{"compound": "ordered TiS0.5Se0.5Te", "space_group": "P3m1", "method": "HSE06+D3(BJ)", "V/N [Å3/atom]": 21.9}
{"compound": "Be2ZnHgS4", "space_group": "P-42m", "system": "+0.5% biaxial strain in the (001) plane", "method": "HSE06", "V/N [Å3/atom]": 18.3}
{"compound": "intermetallic Ni2Sn3", "space_group": "P-3m1", "method": "r2SCAN", "V/N [Å3/atom]": 18.9}
{"compound": "ordered Sr0.25Ca0.75Te", "space_group": "Cmmm", "method": "r2SCAN", "V/N [Å3/atom]": 33.8}
{"compound": "ordered In0.25Ga0.75N", "space_group": "R3m", "method": "PET-OMat-S (machine-learned potential)", "V/N [Å3/atom]": 12.8}
{"compound": "ScAgHfS4", "space_group": "Imma", "method": "PBEsol", "V/N [Å3/atom]": 21.1}
{"compound": "VOs", "space_group": "Pm-3m", "method": "r2SCAN", "V/N [Å3/atom]": 13.5}
{"compound": "magnesium silver gallium telluride Mg2AgGaTe4", "space_group": "I-42m", "system": "[001] axis strained uniaxially by +3%", "method": "AM05", "V/N [Å3/atom]": 32.4}
{"compound": "nickel carbodiimide (NiCN2)", "space_group": "R-3m", "system": "biaxially strained by -3% in the (0001) plane", "method": "HSE06", "V/N [Å3/atom]": 9.6, "observed": "unstrained NiCN2 (P63/mmc): volume 9.98 Å³/atom (293 K, diffraction)"}
{"compound": "Ba3TiS4O", "space_group": "R3m", "method": "PBEsol+U", "V/N [Å3/atom]": 28.5}
{"compound": "Sr2OPo", "space_group": "P4/nmm", "method": "r2SCAN", "V/N [Å3/atom]": 28.3}
{"compound": "NaLiClI", "space_group": "Cc", "method": "PBEsol", "V/N [Å3/atom]": 29.7}